Calculated properties

formula; symmetry; system; measured; method; remark; calculated direct band gap [eV]
CdTe; -; -2.4% strain applied along the [111] axis; unstrained CdTe (F-43m): band gap = 1.45 eV (298 K); r²SCAN; -; 1.081
Hf2N2S; P6_3/mmc; -; -; r²SCAN; -; 2.201
Pb2Se2VO8Cl; P21; at 6 GPa; -; DFT-LDA; -; 0.946
ordered Sn0.2Si0.8C; P3m1; ε = +2% along [0001], all other strain components zero; -; HSE06@PBE; -; 3.335
Mg2YbSb2; P-3m1; -; -; HSEsol; 4f levels left out; 2.000
ZnO; F-43m; -; band gap = 3.27 eV (zinc blende); GW (G₀W₀@PBE); -; 1.582
AsTaO4; Cmmm; -; -; DFT-LDA; -; 1.218
LiF; -; external pressure of 20 GPa; LiF (Fm-3m) at ambient pressure: optical gap = 12.6 eV (lowest exciton); HSE06@PBE; -; 13.54